Computed values

[PBEsol] Cr2AlB (P6_3/mmc, hexagonal), uniaxially strained by +1.6% along [11-20]: calculated band gap = 0.00 eV
[r2SCAN+D3(BJ)] InBr2Cl (P1, triclinic): mass density = 4.311 g/cm³, average nearest-neighbor distance ⟨dNN⟩ = 2.613 Å, lattice parameter along the a axis = 6.590 Å, b = 6.656 Å, unit-cell parameter c = 7.339 Å, In-site bond length averaged over the 6 nearest neighbours = 2.639 Å
[HSE03] La2NiTe (R-3m), on the lattice of La2PtTe: min. optical phonon freq. at Γ (imag. as negative) = 54.93 cm⁻¹
[r2SCAN+D3(BJ)] ordered Cd0.25Zn0.75Te (P-4m2, tetragonal), +0.8% equibiaxial strain in (001): ε∞ (isotropic average) = 7.807, n_avg (long-wavelength limit, mean over directions) = 2.794
[r2SCAN] Ta2CoAl3 (R-3m), -0.5% uniaxial strain along [11-20]: lattice parameter along the a axis = 5.059 Å, unit-cell parameter c = 11.80 Å, mass density = 9.587 g/cm³, average nearest-neighbor distance ⟨dNN⟩ = 2.591 Å, distance from cobalt to the closest atom in its first coordination shell = 2.447 Å, first-shell Co bond distance (max.) = 2.451 Å
[AM05] ordered Mg0.25Zn0.75Se0.5Te0.5 (Pm, monoclinic): me* = 0.12 m_0
[HSE06] PbSc2SnO6 (R3, rhombohedral): bulk modulus B0 = 152 GPa
[PBEsol] α-Zr (P63/mmc), +4.5% shear strain between [11-20] and [0001]: ρ(300 K) = 50.4 micro-ohm cm [experiment: unstrained Zr (hexagonal, P63/mmc): resistivity = 42.4 μΩ cm (293 K)]
[r2SCAN+D3(BJ)] ZrSnSe4 (P2/m, monoclinic): volume = 26.4 Å3/atom
[MACE-MPA-0 (machine-learned potential)] V3SnO8 (Immm, orthorhombic): Debye temperature from elastic constants = 638.8 K
[PBEsol] alpha-Si3N4 (P31c): volume = 10.5 Å3/atom [experiment: volume = 10.49 Å³/atom (diffraction)]
[HSE06] HfTaIn4 (P4/mmm, tetragonal): bulk modulus B0 = 92 GPa
[r2SCAN] CoPdNi4 (P3m1, trigonal), uniaxially strained by -1.2% along [11-20]: lattice parameter along the a axis = 2.542 Å, unit-cell parameter c = 12.32 Å, mass density = 9.723 g/cm³, average nearest-neighbor distance ⟨dNN⟩ = 2.455 Å, distance from palladium to the closest atom in its first coordination shell = 2.510 Å, first-shell Pd bond distance (max.) = 2.657 Å
[PBEsol] BaSrZr2O6 (Imm2): volume = 14.1 Å3/atom
[MS1] SrCaAl4O8 (Pm) (remark: doubtful): orientationally averaged effective hole mass (harmonic average) = 1.051 m_0
[SevenNet-l3i5 (machine-learned potential)] Sc2Cd (P6_3/mmc, hexagonal): formation enthalpy = -0.21 eV atom⁻¹
[SevenNet-0 (machine-learned potential)] KLaSe2 (P63/mmc) (remark: without LO-TO splitting): highest optical phonon frequency at Γ = 166 cm⁻¹
[r2SCAN] MnAuF6 (R-3): min. optical phonon freq. at Γ (imag. as negative) = -382.2 cm⁻¹
[HSE06] ordered Cd2Sn0.5Si0.5O4 (P2/m, monoclinic): calculated band gap = 2.28 eV
[HSE12s] Co4Ga3Ge (P4/mmm, tetragonal), uniaxially strained by +1% along [110]: DOS near EF (about ±0.2 eV) = 0.351 states/eV per atom, spin polarization P close to the Fermi level = -41.17 %, largest local spin magnetic moment μ_spin = 2.004 Bohr magnetons, energy relative to the unstrained structure = -0.286 meV atom⁻¹, uniaxial stress σ (positive in tension) = 0.029 GPa
[PET-OMat-S (machine-learned potential)] Mg2Cd4SeTe5 (P3m1, trigonal) (remark: without LO-TO splitting): highest optical phonon frequency at Γ = 285 cm⁻¹
[r2SCAN] YbNi2Si2 (I4/mmm, tetragonal), +1.5% equibiaxial strain in (100) (remark: without LO-TO splitting): highest optical phonon frequency at Γ = 362 cm⁻¹
[LDA] PbAt2 (P6_3mc, hexagonal), +2.4% uniaxial deformation along [11-20], cell otherwise fixed: min. optical phonon freq. at Γ (imag. as negative) = 12.85 cm⁻¹
[WC] W3Zn2CdIn6 (Fmmm, orthorhombic): DOS near EF (about ±0.4 eV) = 0.302 states/eV per atom